Simulation summary

- Ta₆MoRh (space group Cmmm): DFT-LDA calculated band gap E_g 0.00 eV
- Ni₂CuAl (space group Pmmm): MS-B86bl heat of formation -0.37 eV per atom; vs measured: Ni2CuAl (alloy, Pm-3m): formation enthalpy = -155.6 kJ/mol (high-temperature direct reaction calorimetry)
- Ba₂MgSeO₆ (space group Fm3̄m): DFT (PBEsol) bulk modulus 130 GPa
- SnCo₃Ge₂ (space group P6/mmm): r2SCAN meta-GGA a 5.121 Å, c-axis length 3.780 Å, density 8.527 g/cc, avg. NN distance r_NN 2.426 Å
- MgSnZn₃O₅ (space group Imm2): SOGGA mean density of states in a window of roughly ±0.2 eV centred on E_F 0.043 states/eV per atom
- CdTl2SiSe4 (space group I-42m): DFT (PBEsol) heat of formation -0.47 eV per atom
- V₂GeN (space group P6₃/mmc): HSE06 hybrid DFT min. optical phonon freq. at Γ (imag. as negative) 99.69 cm-1
- ordered SnSe₀.₂₅Te₀.₇₅ (space group Pmmm): vdW-DF3-opt2 mean atomic volume 30.9 Å³/atom
- Cd3HgSe2STe (space group Cm): HSE06 hybrid DFT density 5.987 g/cc, avg. NN distance r_NN 2.635 Å, a 16.19 Å, lattice parameter b 4.383 Å, c-axis length 7.570 Å, angle β between the conventional lattice vectors a and c 117.9 deg
- Pt₅Tl (space group Cmmm): DFT (PBEsol) min. optical phonon freq. at Γ (imag. as negative) 75.75 cm-1
- VNi₂Si₂ (space group I4/mmm), constrained to the TaNi₂Si₂ lattice: WC mean density of states in a window of roughly ±0.2 eV centred on E_F 0.656 states/eV per atom, near-E_F spin polarization -20.98 %, maximum site-projected spin moment 0.766 μB
- GaAlS₂Se (space group Cm), +1% (100) biaxial strain, out-of-plane dimension fixed: DFT-LDA ΔE vs. the undeformed cell 1.385 meV/atom, average of the two in-plane principal stresses (tension taken as positive) 1.003 GPa
- MgAgAlTe₃ (space group Cm): HSE03 min. optical phonon freq. at Γ (imag. as negative) 36.14 cm-1
- cubic cesium titanium(IV) iodide: r2SCAN meta-GGA mean atomic volume 43.8 Å³/atom
- YHfP2 (space group R-3m): PET-MAD-S 1.6 (machine-learned potential) heat of formation -1.62 eV per atom
- rutile GeO2 (space group P42/mnm), -1% uniaxial strain along [001]: r2SCAN meta-GGA mean lateral strain ε_lat 0.339 %